{"compound": "W3MoSe8", "space_group": "Pmm2", "system": "+4.5% biaxial strain in the (010) plane, other dimensions held", "method": "PBE", "conduction-band effective mass [m_0]": 0.55}
{"compound": "BaS", "space_group": "P63/mmc", "system": "+2.4% uniaxial strain along [1-100]", "method": "PBEsol", "volume [Å³/atom]": 32, "expt.": "unstrained BaS (Fm-3m): volume = 32.58 Å³/atom (diffraction)"}